Cd5HgS3TeSe2 in Cm, monoclinic, (001) biaxial strain, ε = -0.8% | Stillinger-Weber (force field) | cell volume per atom 27 A^3/atom
AgSnTlS3 in Cmcm, orthorhombic, (001) biaxial strain, ε = -0.8% | PBEsol | cell volume per atom 22 A^3/atom
Cd5ZnSe5Te in Pmm2, orthorhombic | PBEsol | cell volume per atom 28 A^3/atom
C5H5BO4 in P21/c, monoclinic, (001) biaxial strain, ε = +1.2% | r2SCAN+D3(BJ) | cell volume per atom 10 A^3/atom; vs observed: unstrained C5H5BO4 (P21/c): volume = 9.85 Å³/atom (100 K, diffraction)
CuVO3 in Im-3, cubic, (001) biaxial strain, ε = -1% | SevenNet-l3i5 (machine-learned potential) | cell volume per atom 10 A^3/atom
IrGe in P63mc, hexagonal | PET-OMAD-S (machine-learned potential) | cell volume per atom 20 A^3/atom; vs observed: IrGe (Pnma): volume = 15.37 Å³/atom (diffraction)
SnZn3Se4 in I4/mmm | r2SCAN | cell volume per atom 21 A^3/atom
Ga3BP4 in P-4m2, tetragonal, atomic ordering with Pmm2 symmetry | PET-OMAD-S (machine-learned potential) | cell volume per atom 18 A^3/atom
Cs2TlCl5 in I4mm, tetragonal | r2SCAN0 | cell volume per atom 37 A^3/atom; vs observed: Cs2TlCl5 (Pnma): volume = 32.49 Å³/atom (diffraction)
Mg4CoCu3 in P4/mmm, tetragonal | LDA | cell volume per atom 14 A^3/atom
MgZrPd2 in I-4m2, tetragonal | PBEsol | cell volume per atom 17 A^3/atom
Pr2Fe2O3Se2 in I4/mmm, -3% biaxial strain in the (001) plane | PBEsol | cell volume per atom 15 A^3/atom